First-principles data

Ti2Ta2Pt4Al5Cu3 (space group Fmm2, no. 42) was studied in PET-OMat-S (machine-learned potential), where its atomic volume equals 15.1 Å3/atom.

Li2Ga2SeS3 (space group C2) was studied in r²SCAN, where its atomic volume equals 20.7 Å3/atom.

ordered ZnS0.6Se0.4 (space group Imm2, no. 44) was studied in Stillinger-Weber (force field), where its atomic volume equals 21.2 Å3/atom.

Within PBEsol, MgGa2 intermetallic (space group P63/mmc, no. 194) is found to have an atomic volume of 18.4 Å3/atom. Experimentally, it has a volume of 19.01 Å³/atom (diffraction).

Within PBEsol, Pb4Ge2TeSe5 (space group C2/m) is found to have an atomic volume of 26.7 Å3/atom.

the scandium aluminum indium nitride Sc2AlIn3N6 (space group P31m, no. 157) was studied in PBEsol, where its atomic volume equals 14.1 Å3/atom.

Within PBEsol, the iridium oxide IrO2 (space group P42/mnm, no. 136) is found to have an atomic volume of 10.6 Å3/atom. When it is measured, the volume is 10.68 Å³/atom (diffraction).

Within HSE06, Nb2Ir2GaBi intermetallic (space group I-42d, no. 122) is found to have an atomic volume of 19.3 Å3/atom.

TiAuCu2 intermetallic (space group Fm-3m, no. 225) was studied in EAM (force field), where its atomic volume equals 14.6 Å3/atom.

HgTlInPbBr4 (space group Cm, no. 8) was studied in MS0, where its atomic volume equals 34.6 Å3/atom.

Within PBEsol, TaNb2W13 (space group Amm2) is found to have an atomic volume of 16.0 Å3/atom.

Within HSE06, Ti3Nb3GeSi2 (space group P-62m, no. 189) is found to have an atomic volume of 15.9 Å3/atom.

ordered Cu2ZnSiS3Te0.5Se0.5 (space group Pm, no. 6) was studied in PBEsol, where its atomic volume equals 19.0 Å3/atom.

the platinum selenide Pt5Se4 (space group P21/c, no. 14) was studied in PBEsol, where its atomic volume equals 18.4 Å3/atom. Experiment gives it a volume of 18.35 Å³/atom (diffraction).

Li2Ba2SbBi (space group P-6m2, no. 187) was studied in PBEsol, where its atomic volume equals 31.4 Å3/atom.

Within PBEsol, K3NbO2Se2 (space group Fmm2, no. 42) is found to have an atomic volume of 29.1 Å3/atom.

Within PET-MAD-S 1.6 (machine-learned potential), the calcium lead telluride CaPb2Te3 (space group P-3m1, no. 164) is found to have an atomic volume of 34.3 Å3/atom.

Ba7SrPd2Au6 (space group Fmm2) was studied in MACE-MPA-0 (machine-learned potential), where its atomic volume equals 33.5 Å3/atom.

Fe8Ga (space group Immm) was studied in PBEsol, where its atomic volume equals 11.0 Å3/atom.

the lithium oxide Li2O (space group P42/mnm, no. 136) was studied in r2SCAN+D4, where its atomic volume equals 9.3 Å3/atom. In the lab, Li2O (Fm-3m) shows a volume of 8.26 Å³/atom (diffraction).

the scandium aluminum telluride ScAl3Te6 (space group R3, no. 146) was studied in SevenNet-l3i5 (machine-learned potential), where its atomic volume equals 28.0 Å3/atom.

Within PBEsol, Y6Ni6AlGa2 intermetallic (space group Immm, no. 71) is found to have an atomic volume of 17.9 Å3/atom.

ordered In4GeSb2Se0.5S0.5 (space group Amm2, no. 38) was studied in r2SCAN+D3(BJ)-ATM, where its atomic volume equals 31.6 Å3/atom.

Ti2NiAu intermetallic (space group P4mm, no. 99) was studied in SevenNet-0 (machine-learned potential), where its atomic volume equals 15.3 Å3/atom.

Within PBEsol, CdGeO3 perovskite (space group Pnma) is found to have an atomic volume of 10.3 Å3/atom. As measured, CdGeO3 (C2/c) has a volume of 12.98 Å³/atom (diffraction).

β-Zn2V2O7 was studied in LDA, where its atomic volume equals 11.6 Å3/atom. In the lab, it shows a volume of 12.71 Å³/atom (diffraction).

Within HSE06, the cadmium zinc selenide Cd2ZnSe3 (space group Imm2, no. 44) is found to have an atomic volume of 26.9 Å3/atom.

Within PBEsol, In3Al2PN3As (space group Pm, no. 6) (remark: doubtful: the cells may differ in a second way, such as a distortion that only some of them made, so their differences needn't come from the stated change) is found to have an atomic volume of 17.9 Å3/atom.

Within MACE-MPA-0 (machine-learned potential), ordered LaAs0.8Sb0.2 (space group C2/m, no. 12) is found to have an atomic volume of 30.9 Å3/atom.

ZrTi3Te8 (space group R-3m) was studied in LDA, where its atomic volume equals 27.3 Å3/atom.

the hafnium tin oxide HfSnO4 (space group I41/amd, no. 141) was studied in MACE-MPA-0+D3(BJ) (machine-learned potential), where its atomic volume equals 13.2 Å3/atom.

Within PET-OMAD-S (machine-learned potential), ordered Ta0.75Nb0.25P (space group Cm, no. 8) is found to have an atomic volume of 15.0 Å3/atom.